Computed values

DD-r2SCANH run on tetragonal S1 Se1 Zn2 in P4̄m2, (3+3) SL finished: calculated band gap = 3.22 eV
GW (G₀W₀@HSE06) run on monoclinic Sc2 Se1 Te2 in Cc finished: calculated band gap = 1.55 eV
evGW0@PBEsol run on orthorhombic Au1 La1 O1 S1 in Cmme finished: calculated band gap = 1.45 eV
AM05 run on HfZr2C3 in P3m1, -0.8% biaxial strain in the (0001) plane finished: calculated band gap = 0.37 eV
r2SCAN-L run on tetragonal Ga1 In2 Zr1 in I4/mmm, at 1.5 gigapascals finished: calculated band gap = 0.00 eV
r²SCAN run on HfPtSi in F-43m, +1% uniaxial strain along [001] finished: calculated band gap = 1.43 eV
GGA-PBEsol run on triclinic B2 Ba1 O3 S3 Zr1 in P1 finished: calculated band gap = 2.29 eV
HSEsol run on hexagonal Au1 Cu3 in P6₃/mmc, in the PdCu₃ lattice finished: calculated band gap = 0.00 eV; vs measured: unstrained Au1 Cu3 (phase not stated): band gap = 0 eV (metallic, no gap)
GGA-PBEsol run on rhombohedral Al2 As5 In3 in R3m, at 3 gigapascals finished: calculated band gap = 0.43 eV
r2SCAN50 run on rhombohedral Al5 In2 P3 Sb4 in R3m finished: calculated band gap = 2.66 eV
HISS run on tetragonal Pd5 Ti3 in P4/mmm, +1.5% biaxial strain parallel to (001) finished: calculated band gap = 0.00 eV
GGA-PBEsol run on tetragonal Mn3 Pd2 in P4/mmm (remark: not the ground state; doubtful) finished: calculated band gap = 0.00 eV
r²SCAN run on trigonal Mo2 Ru1 in P3̄m1 finished: calculated band gap = 0.00 eV
r²SCAN run on tetragonal Lu1 O8 Sc1 V2 in I4̄m2 finished: calculated band gap = 3.15 eV
GGA-PBEsol run on hexagonal N1 Ti2 Zn1 in P6₃/mmc, [11̄00] axis strained by +2.4%, remaining dimensions unchanged finished: calculated band gap = 0.00 eV
B1WC run on monoclinic Bi2 F8 Mg1 in C2/m finished: calculated band gap = 6.28 eV
HISS+SOC run on tetragonal As1 La2 Te1 in P4/mmm finished: calculated band gap = 0.00 eV
WC run on tetragonal Al1 Cd1 In1 Te4 in I4̄, in the ZnInAlTe₄ lattice finished: calculated band gap = 1.15 eV
mBEEF run on rhombohedral Au2 In3 Sn1 in R3m finished: calculated band gap = 0.00 eV
r2SCAN+rVV10+SOC run on monoclinic Al2 Cu2 Ru1 in Cm finished: calculated band gap = 0.00 eV
HSE12s run on monoclinic Cu1 Na5 O4 in C2/m finished: calculated band gap = 2.80 eV
DSH run on tetragonal Al1 Ga2 In1 Sb4 in I4̄ finished: calculated band gap = 1.02 eV
mBEEF run on trigonal Al2 Ga1 N3 in P3m1, at 3 gigapascals finished: calculated band gap = 3.72 eV; vs measured: Al2 Ga1 N3 (alloy, P63mc): band gap = 4.87 eV (film, optical transmittance and reflectance)
HSE run on monoclinic B4 Fe1 Re3 in Pm finished: calculated band gap = 0.00 eV